Calculated properties

Task: estimate the WC result for Ti$_{3}$Se$_{2}$O$_{4}$ in C2.
Answer: computed E$_{g}$ (direct) 1.379 eV

Q: What does HSE03 give for In4TeSeS2 in P3m1 ((0001) biaxial strain, ε = -3%)?
A: The computed E$_{g}$ (direct) is 0.594 eV.

Q: What does DFT (PBEsol) give for Sn$_{2}$Ti$_{2}$S$_{7}$Se in P3m1 (uniaxially strained by +2.4% along [1$\bar{1}$00]) (remark: doubtful: the gap is so narrow that the bands may be crossed or inverted)?
A: The computed E$_{g}$ (direct) is 0.118 eV.

Task: estimate the PBE0@PBE result for SiPN$_{3}$ in Amm2.
Answer: computed E$_{g}$ (direct) 3.625 eV

Q: What does DFT (PBEsol) give for a 2D sheet of Sn$_{2}$TiS$_{6}$ (isotropic in-plane strain of +2.25%)?
A: The computed E$_{g}$ (direct) is 0.910 eV.

Task: estimate the HSE06@PBE result for AgHgAsS3 in Cc (-1.6% biaxial strain in the (010) plane).
Answer: computed E$_{g}$ (direct) 2.127 eV
Experimentally, unstrained AgHgAsS3 (Cc) has a band gap of 1.9 eV (powder).

Q: What does HSE06@PBE give for In$_{2}$PBr in P$\bar{6}$m2?
A: The computed E$_{g}$ (direct) is 1.063 eV.

Q: What does GLLB-SC give for tetragonal ZrO$_{2}$ (uniaxially strained by +1.2% along [001])?
A: The computed E$_{g}$ (direct) is 7.353 eV.
In experiments on ZrO2 (tetragonal, P42/nmc), the smallest direct gap is 5.87 eV (film, nanostructure, 5 nm layers in Al2O3 nanolaminate, Al2O3 absorption subtracted, optical transmission and reflection).

Task: estimate the PBEsol+D3 result for ordered AlSe$_{0.75}$S$_{0.25}$ in P3m1.
Answer: computed E$_{g}$ (direct) 2.184 eV

Task: estimate the HSE06 hybrid DFT result for wurtzite InN in P63mc.
Answer: computed E$_{g}$ (direct) 0.755 eV
As measured, it has a band gap of 0.7 eV (photoluminescence).

Task: estimate the BLYP result for Ba2ZrPbO6 in P4/mmm.
Answer: computed E$_{g}$ (direct) 1.900 eV

Task: estimate the r2SCAN meta-GGA result for ZnMg$_{5}$O$_{6}$ in P4/mmm.
Answer: computed E$_{g}$ (direct) 4.554 eV

Task: estimate the r²SCAN+rVV10 result for tetragonal VLaO$_{4}$ (+2% equibiaxial strain in (100)).
Answer: computed E$_{g}$ (direct) 3.303 eV

Q: What does r2SCAN meta-GGA give for cubic TiPbO$_{3}$ (relaxed from Pmmm)?
A: The computed E$_{g}$ (direct) is 1.927 eV.

Q: What does HSE06@PBE give for HfSSe in P2/m (uniaxially strained by +1% along [001])?
A: The computed E$_{g}$ (direct) is 1.463 eV.

Task: estimate the r2SCAN meta-GGA result for a 2D sheet of ordered Ge$_{0.5}$Sn$_{0.5}$Se$_{2}$ (isotropic in-plane strain of +3.2%).
Answer: computed E$_{g}$ (direct) 0.778 eV